Measurements on CuInS2 (I-42d) find a volume of 21.20 Å³/atom (diffraction). CuInS2 (space group P1, triclinic) was studied in MACE-MPA-0 (machine-learned potential), where its volume equals 21.9 Å³ per atom.
Within MACE-MPA-0 (machine-learned potential), V5Ru2Fe (space group I4/mmm, tetragonal) (ε_[001] = -1%, uniaxial) is found to have a volume of 13.1 Å³ per atom.
When Ba2CdAs2 (Cmc21) is measured, the volume is 32.18 Å³/atom (150 K, diffraction). Ba2CdAs2 (space group Ibam) was studied in DFT-HSE06, where its volume equals 32.8 Å³ per atom.
Within DFT-PBEsol, AgCu6 (space group R-3m, rhombohedral) is found to have a volume of 12.2 Å³ per atom.
Sc5Cu4Al (space group P4/mmm, tetragonal) (ε_[100] = +1.5%, uniaxial) was studied in DFT-PBEsol, where its volume equals 17.1 Å³ per atom.
Ni3Ag2In (space group C2) was studied in DFT-r2SCAN, where its volume equals 14.3 Å³ per atom.
Within DFT-r2SCAN, Hf4Nb4Mo (space group I4/mmm, tetragonal) is found to have a volume of 19.4 Å³ per atom.
NbS2 (space group P63/mmc, hexagonal) (ε_[11-20] = -2%, uniaxial) was studied in GFN1-xTB (tight binding) (remark: doubtful: it relaxed to a cell whose proportions differ from the given one's by over 8%), where its volume equals 15.3 Å³ per atom.
Within PET-OMat-S (machine-learned potential), Pb4SnSe3Te2 (space group R-3m) is found to have a volume of 31.6 Å³ per atom.
Within DFT-HSE06, Ag6AsPO8 (space group R3) (-3% biaxial strain in the (10-10) plane) is found to have a volume of 14.1 Å³ per atom.
Within rev-vdW-DF2, BSe (space group R-3m, rhombohedral) is found to have a volume of 16.3 Å³ per atom.
Within DFT-PBEsol, Cd2Sn2PSb3 (space group C2, monoclinic) ((001) biaxial strain, ε = -1.2%) is found to have a volume of 31.3 Å³ per atom.
LuGa2Al2 (space group I4/mmm, tetragonal) ((001) biaxial strain, ε = +1%) was studied in CHGNet 0.3.0 (machine-learned potential), where its volume equals 19.0 Å³ per atom.
Ni3AlZn2Ga (space group C2/m, monoclinic) ((010) biaxial strain, ε = -0.8%) was studied in PET-OMAD-S (machine-learned potential), where its volume equals 12.8 Å³ per atom.
Within vdW-DF2, HfZr2S2Se4 (space group P3m1, trigonal) is found to have a volume of 27.1 Å³ per atom.
Within DFT-r2SCAN, Mg3Hg2STe4 (space group R3m, rhombohedral) (ε_[1-100] = +1%, uniaxial) is found to have a volume of 32.3 Å³ per atom.
Within DFT-PBEsol, LiAcFeH6 (space group P3m1, trigonal) (ε_[0001] = -1.5%, uniaxial) is found to have a volume of 9.5 Å³ per atom.
Within PET-OMat-S (machine-learned potential), HfNi6Ge6 (space group P6/mmm, hexagonal) is found to have a volume of 13.6 Å³ per atom.
HfZr3Mo2Si4 (space group Amm2, orthorhombic) was studied in DFT-r2SCAN, where its volume equals 17.0 Å³ per atom.
TlCu3Se2 (space group C2/m, monoclinic) was studied in DFT-r2SCAN, where its volume equals 19.7 Å³ per atom.
In the lab, Pt3Sn (Pm-3m) shows a volume of 16.00 Å³/atom (diffraction). Within vdW-DF-cx, L12 Pt3Sn (space group Pm-3m) is found to have a volume of 16.4 Å³ per atom.
Ta2Nb2CN3 (space group Cm, monoclinic) (ε_[100] = -1%, uniaxial) was studied in SevenNet-l3i5 (machine-learned potential), where its volume equals 10.9 Å³ per atom.
Within DFT-r2SCAN, NiVO4 (space group P2/c, monoclinic) is found to have a volume of 9.3 Å³ per atom.
Within rev-vdW-DF2, ordered Mo0.75W0.25O3 (space group Cm, monoclinic) is found to have a volume of 12.7 Å³ per atom.